Computed values

| crystal | symmetry | case | measured | theory | remark | result |
|---|---|---|---|---|---|---|
| ZrIn | P4/mmm, No. 123 | - | - | linear response in r²SCAN | - | λ 0.34 |
| orthorhombic lithium gallium sulfide | - | - | volume = 20.01 Å³/atom (diffraction) | r²SCAN | - | V/N 20 Å³ per atom |
| nickel antimonate (NiSb$_2$O$_6$) | P4$_2$/mnm, No. 136 | temperature: 300 | - | Boltzmann equation in r²SCAN+U | without scattering by spins | mean phonon thermal conductivity κ$_{ph}$ at 300 K calculated using r2SCAN with a Hubbard U correction 30.99 W m-1 K-1; lowest directional κ$_L$ at 300 K (r2SCAN+U, phonon BTE) 28.90 W m-1 K-1; κ$_L$,max/κ$_L$,min at 300 K from the r²SCAN+U phonon BTE 1.22 |
| CuCd$_2$AlS$_4$ (0 0 1) surface | Cm, No. 8 | - | - | r²SCAN | - | surface formation energy 0.4 J m⁻² |